Formula & Symmetry & Case & experiment & Theory & Remark & Result \\
\hline
PbBr2 & P-3m1 & - & PbBr2 (Pnma): band gap = 4.1 eV (8 K, two-photon excitation spectroscopy) & r2SCAN+rVV10 & - & calculated energy band gap 2.77 eV \\
InN$_{3}$ScY & I4mm, No. 107 & (100) in-plane biaxial strain of +2%, no out-of-plane cell relaxation & - & GGA-PBEsol & - & reciprocal of the direction-averaged inverse hole effective mass 0.365 m_e; E$_{strained}$ − E$_{unstrained}$ 12.88 meV per atom; average in-plane stress (tensile positive) 7.668 GPa \\
Al$_{3}$GaN$_{4}$ & Pm$\bar{3}$m, No. 221 & - & Al3GaN4 (alloy, P63mc): band gap = 5.2 eV (film, doped, 295 K, photoluminescence) & GW (G0W0@PBE) & - & calculated energy band gap 3.34 eV \\
CdHgS$_{4}$Zn$_{2}$ & P3m1, No. 156 & (0001) biaxial strain, ε = +2% & - & Stillinger-Weber (force field) & - & V/N 22.7 A^3/atom \\
MoSe$_{4}$W & - & two-dimensional structure, in-plane uniaxial ε = +2.25%, ⊥ shortest lattice translation & - & Stillinger-Weber (force field) & - & min. optical phonon freq. at Γ (imag. as negative) 120.3 cm-1 \\
AlAs$_{2}$Ga & P4/mmm, No. 123 & - & - & PBE+D3 & - & average DOS within approximately ±0.2 eV of the Fermi level 0.505 states/eV per atom; Fermi velocity averaged over the Fermi surface 6.947 10⁵ m/s; Voigt–Reuss–Hill shear modulus 22.26 GPa; Young's modulus E in the Hill approximation 61.10 GPa; stiffness matrix element C11 114.1 GPa; stiffness matrix element C12 84.36 GPa \\
NaPZn & P4/nmm, No. 129 & [001] axis strained uniaxially by -3% & - & GGA-PBEsol & doubtful & static relative permittivity 17.0 \\
BiSbO4 & Cmmm & at 4 GPa & BiSbO4 (C2/c) at ambient pressure: highest zone-centre phonon = 783 cm⁻¹ (powder, Raman) & GGA-PBEsol & without LO-TO splitting & highest optical phonon frequency at Γ 714 cm-1 \\